{"formula": "β-NiMn (110)", "case": "t_film = 12.2 Å", "xc": "revPBE", "magnetic moment [μB/atom]": 2.2}
{"formula": "HfNbCN (11-20)", "sg": "No. 160", "case": "t_film = 9.5 Å", "xc": "r2SCAN", "remark": "doubtful", "electronic DOS in a window of about ±0.2 eV centered on the Fermi energy [states/eV per atom]": 0.260}
{"formula": "WMoSe4", "sg": "C2/m", "xc": "PET-OMAD-S+D3(BJ) (machine-learned potential)", "V/N [Å³ per atom]": 19}
{"formula": "CaCu5-type SrCu5", "sg": "No. 191", "lab value": "a = 5.261, c = 4.058 Å (diffraction)", "xc": "PBEsol", "a-axis lattice constant [Å]": 5.182, "unit cell dimension c [Å]": 3.952}
{"formula": "wurtzite BP", "sg": "P63mc", "case": "neutral Cu interstitial, 36-atom cell", "xc": "PBE+D4", "remark": "doubtful", "M_tot per cell [μ_B]": 0.063, "maximum local spin moment [μ_B]": 0.009}
{"formula": "CuGaO2", "sg": "No. 160", "case": "2D slab, 1-layer", "xc": "rev-vdW-DF2", "remark": "doubtful", "cleavage energy [J/m^2]": 0.3}
{"formula": "ordered CrAs0.5Sb0.5 (100)", "sg": "No. 31", "case": "t_film = 5.5 Å", "xc": "PBEsol", "magnetic moment [μB/atom]": 1.5}
{"formula": "Hg3S2Te (11-20)", "sg": "No. 156", "case": "t_film = 8.8 Å", "xc": "SCAN", "calculated band gap [eV]": 0.8}
{"formula": "Fe6AlAsN2", "sg": "No. 121", "xc": "PBE", "V/N [Å³ per atom]": 10}
{"formula": "WTaSeTe3", "sg": "P3m1", "xc": "r²SCAN+rVV10", "remark": "doubtful", "electronic DOS in a window of about ±0.4 eV centered on the Fermi energy [states/eV per atom]": 0.422}
{"formula": "Zn3SSe2 (11-20)", "sg": "No. 156", "case": "t_film = 6.0 Å", "xc": "PBE", "mean distance to the closest neighbouring atom [Å]": 2.367, "film thickness (nucleus to nucleus) [Å]": 4.386, "minimum interatomic distance [Å]": 2.280}
{"formula": "HgMgSeTe", "sg": "R3m", "xc": "PBE0@PBE", "calculated E_g (direct) [eV]": 1.523}
{"formula": "c-BN (110)", "case": "t_film = 6.4 Å", "lab value": "bulk BN (zincblende, F-43m): band gap 6.4 eV (300 K)", "xc": "HSE03", "calculated band gap [eV]": 3.4}
{"formula": "ordered Al0.25In0.75Sb", "sg": "No. 215", "xc": "r2SCAN", "V/N [Å³ per atom]": 34}
{"formula": "rutile WO2 (100)", "case": "t_film = 15.0 Å", "xc": "AM05", "electronic DOS in a window of about ±0.2 eV centered on the Fermi energy [states/eV per atom]": 0.243}
{"formula": "HfSnO4 (100)", "sg": "No. 65", "case": "t_film = 16.9 Å", "xc": "PBEsol", "γ_surf [J/m^2]": 1.1}